Q: What does GGA-PBEsol give for a Nb-for-Zr substitution (4-fold site) in GeO8Zr3 (I-42m) (substituted fraction x = 1/6) (remark: doubtful: it includes the strain energy of another functional's geometry)?
A: The ΔE_sub is 3.41 eV.

Q: What does PBE+D3 give for a two-dimensional (2D) nanosheet of AlGa2In3S6 (remark: doubtful: it includes the strain energy of another functional's geometry)?
A: The ΔEf is -0.64 eV/atom.

Q: What does GGA-PBEsol give for BrClTi(1 0 0) surface (P4/nmm) (11.5 Å thick film) (remark: doubtful: it includes the strain energy of another functional's geometry)?
A: The surface formation energy is 0.29 J m-2.

Q: What does r2SCAN+SOC give for CHfNTi(11-20) surface (R3m) (7.8 Å thick film)?
A: The N(E) within ~0.2 eV of EF is 0.266 states/eV per atom.

Q: What does PBE+D3(BJ) give for the (110) surface of fcc Ca (Fm-3m) (9.6 Å film) (remark: doubtful: it includes the strain energy of another functional's geometry)?
A: The surface formation energy is 0.67 J m-2.

Q: What does GGA-PBEsol give for AsCa3Sb (Pm-3m)?
A: The unit-cell parameter a is 5.424 Å, the calculated density is 3.298 g/cm^3, the average distance from each atom to its closest neighbor is 2.937 Å and the average distance from As to its 6 nearest neighbors is 2.712 Å.

Q: What does GGA-PBE give for MgO8Rh4Zn (F-43m)?
A: The Voigt–Reuss–Hill shear modulus is 56.00 GPa, the E_VRH is 151.6 GPa, the highest Γ-point phonon frequency of the simulation cell is 583.9 cm^-1, the mixing energy relative to MgRh2O4 and ZnRh2O4 in the Fd-3m structure is -1.674 meV per atom, the νH is 0.353 and the vL (polycrystal) is 6.154 km s⁻¹.

Q: What does GFN1-xTB (tight binding) give for Hf substituting for Ti in a sheet of TiSe2 (8.33% Hf)?
A: The N(E) within ~0.4 eV of EF is 0.951 states/eV per atom.

Q: What does r2SCAN+D4 give for Al4SSe2Te (P3m1)?
A: The incompressibility is 28 GPa.

Task: estimate the GGA-PBE result for Al3BN4 (P-43m).
Answer: highest Γ-point phonon frequency of the simulation cell 752.2 cm^-1 and mixing energy relative to BN and AlN in the F-43m structure 216.7 meV per atom

Task: estimate the vdW-DF-cx result for a two-dimensional (2D) nanosheet of BrCoS (Pmmn) (1 layer thick).
Answer: cleavage energy 0.36 J m-2

Task: estimate the GGA-PBEsol result for Hf3C2N (I4/mmm).
Answer: elastic constant C33 591.7 GPa and elastic constant C44 188.1 GPa

Task: estimate the GGA-PBEsol result for gamma′-GaNi3(1 1 1) surface (6.1 Å thick film).
Answer: vacuum work function 4.94 eV

Q: What does PBE+D3(BJ) give for Cs2HKTe (P4/mmm)?
A: The calculated bandgap is 1.58 eV.

Task: estimate the r2SCAN+D4 result for strontium hydride (Fm-3m).
Answer: average volume per atom 16.5 Å³ per atom
Experimentally, SrH2 (Pnma) has a volume of 14.93 Å³/atom (293 K, diffraction).

Task: estimate the GGA-PBE result for a neutral vacant As site in wurtzite aluminum arsenide (P6_3mc) (periodic cell with 48 atoms).
Answer: mean outward relaxation of the nearest neighbours around the defect -0.262 Å and maximum change in position of a host atom 0.322 Å

Task: estimate the GGA-PBE result for a neutral Cd interstitial in Cd2HgTe3 (I-4m2) (30-atom cell, from the pure elements) (remark: doubtful: it includes the strain energy of another functional's geometry).
Answer: E_form 0.95 eV

Q: What does GGA-PBE give for niobium carbide(10-10) surface (P6_3/mmc) (8.0 Å thick film)?
A: The vacuum work function is 3.53 eV.
As measured, NbC (Fm-3m) has a work function of 3.8 eV.

Task: estimate the r²SCAN result for Li2NbTi (P4/mmm).
Answer: average volume per atom 15.4 Å³ per atom

Q: What does HSEsol give for the (11-20) surface of CuPt-ordered InGaAs2 (R3m) (6.3 Å film)?
A: The calculated bandgap is 0.94 eV.
In the lab, Ga0.5In0.5As (alloy) shows a band gap of 0.8 eV (polycrystal, 100 K, direct, n = 5e16 to 2.5e18 cm-3, photoconductivity).

Task: estimate the GGA-PBE result for B2HfTi(1 0 0) surface (Pmn2_1) (4.7 Å thick film).
Answer: N(E) within ~0.2 eV of EF 0.842 states/eV per atom

Task: estimate the GGA-PBE result for the (010) surface of Sc3In2N5 (Immm) (4.6 Å film).
Answer: electron affinity (EA) 2.57 eV

Q: What does BLYP give for the (11-20) surface of GaAlAs2 (R3m) (6.0 Å film)?
A: The calculated minimum direct band gap is 0.647 eV.

Q: What does GGA-PBE give for a (110) thin film of silica (approximately 12 Å thick, with S on the outermost O sites)?
A: The ionisation energy is 7.11 eV.

Task: estimate the PET-OMAD-S (machine-learned potential) result for Mg3Se4Zn (P-43m).
Answer: ΔEf -1.07 eV/atom

Q: What does DFT-LDA give for In substituting for Sn (site 2 of 2) in Ag3Au3Sn2 (P-6m2) (1 in 6) (remark: doubtful)?
A: The N(E) within ~0.4 eV of EF is 0.272 states/eV per atom.

Q: What does RPBE give for N2ScY(0 1 0) surface (C2/m) (5.0 Å thick film) (remark: doubtful: it includes the strain energy of another functional's geometry)?
A: The surface formation energy is 2.49 J m-2.

Q: What does DFT-LDA give for O4TaV (Cmmm)?
A: The N(E) within ~0.4 eV of EF is 0.542 states/eV per atom, the degree of spin polarisation around EF is 79.62 % and the largest local magnetic moment (spin contribution) is 1.603 Bohr magnetons.

Q: What does PET-OMat-S (machine-learned potential) give for Sn2Ge3 (Cm)?
A: The Voigt–Reuss–Hill shear modulus is 29.18 GPa, the E_VRH is 72.09 GPa, the νH is 0.235 and the empirical Vickers hardness estimate is 4.406 GPa.

Task: estimate the GGA-PBEsol result for a Zn-for-Li substitution in CuLiO (I4/mmm) (substituted fraction x = 1/12) (remark: doubtful: it includes the strain energy of another functional's geometry).
Answer: ΔE_sub 2.88 eV

Task: estimate the PBE+D3(BJ) result for O4Sn3Zn (Pmm2).
Answer: lowest optical phonon frequency at Γ (imaginary shown as negative) 59.11 cm^-1, average electronic part of the relative permittivity 7.304 and direction-averaged n(0) 2.703

Q: What does r²SCAN give for Al4CuTi (I-4m2)?
A: The N(E) within ~0.4 eV of EF is 0.407 states/eV per atom.